{"compound": "Al₃As₂Sb", "space_group": "P3m1", "system": "uniaxial strain ∥ [0001]: +1.5%, transverse dimensions constant", "method": "GGA-PBEsol", "remark": "without LO-TO splitting", "maximum zone-center phonon frequency (no LO-TO splitting) [cm-1]": 359}
{"compound": "NbTaSc₂O₈", "space_group": "P2", "method": "GGA-PBEsol", "average volume per atom [Å^3/atom]": 11.6}
{"compound": "B20 CoSi", "system": "keeping the CoGe lattice", "method": "PET-OMAD-S (machine-learned potential)", "bulk modulus B [GPa]": 108, "experiment": "unstrained CoSi (P213): bulk modulus = 207 GPa"}
{"compound": "zincblende GaN", "system": "biaxial ε∥ = -2.4%, (110) plane", "method": "HSE06@PBE", "calculated band gap [eV]": 3.16, "experiment": "unstrained GaN (zinc blende, F-43m): band gap = 3.28 eV (direct)"}
{"compound": "ScGa₂B₃As₆", "space_group": "P3m1", "method": "GGA-PBE", "average volume per atom [Å^3/atom]": 19.0}
{"compound": "Cd2ZrTiO6", "space_group": "R3", "method": "GGA-PBEsol", "unit cell dimension a [Å]": 5.496, "lattice parameter c [Å]": 14.19, "D_calc [g/cc]": 6.174, "avg. NN distance rNN [Å]": 2.027}
{"compound": "HfTi3N4Cl4", "space_group": "Cmm2", "method": "vdW-DF-cx", "enthalpy of formation [eV/atom]": -2.00}
{"compound": "Ni₃PtGe₄", "space_group": "Pm", "method": "GGA-PBEsol", "average volume per atom [Å^3/atom]": 13.9}
{"compound": "chalcostibite-type CuSbSe₂", "system": "biaxial ε∥ = -2.4%, (010) plane", "method": "PBE+D3(BJ)", "calculated smallest direct gap [eV]": 0.593}
{"compound": "Ge₇Si₉", "space_group": "P3m1", "method": "GFN1-xTB (tight binding)", "average volume per atom [Å^3/atom]": 22.9}
{"compound": "CdZrO2Br2", "space_group": "P4mm", "system": "at 4 GPa", "method": "DFT-LDA", "directionally averaged hole effective mass (harmonic mean) [m₀]": 1.547}
{"compound": "InZr₂C MAX phase", "space_group": "P6₃/mmc", "method": "TPSS", "N(E) within ~0.2 eV of EF [states/eV per atom]": 0.284}